Simulation summary

Formula; Space group; Functional; V/N [Å³ per atom]; experiment
Ag3CuS2; Pmmn; r²SCAN; 20.2; Ag3CuS2 (I41/amd): volume = 18.41 Å³/atom (diffraction)
Ge2AsSeCl3; Pm; r²SCAN; 30.3; -
NaLiCl2; P4/mmm; r²SCAN; 19.7; -
Zn2PCl; Pna2_1; r²SCAN; 22.0; -
MgPdCd; Pnma; r²SCAN; 17.6; -
α-TiNI; Pmmn; r²SCAN; 21.7; volume = 20.68 Å³/atom (diffraction)
BaAc2Te3S3; Pmmn; r2SCAN+rVV10; 29.8; -
C15 LaRu2; -; r²SCAN; 18.9; volume = 19.05 Å³/atom (diffraction)
BaLa2Sn3O10; P4/mmm; HSE06; 14.8; -
Ga2SnBr4; C2/m; r2SCAN+rVV10; 29.4; -
K2GeBr2Cl2; Pbam; r2SCAN+rVV10; 30.6; -
SrSn3; P6_3/mmc; r²SCAN; 29.8; -
TiAu2Zn; Fm-3m; r²SCAN; 16.2; -
KCaH3; Pm-3m; r2SCAN+rVV10; 17.4; -
MoBe3B2; P6/mmm; PBEsol; 8.0; -
BaSiN2; Cmce; LDA; 14.5; volume = 15.09 Å³/atom (150 K, diffraction)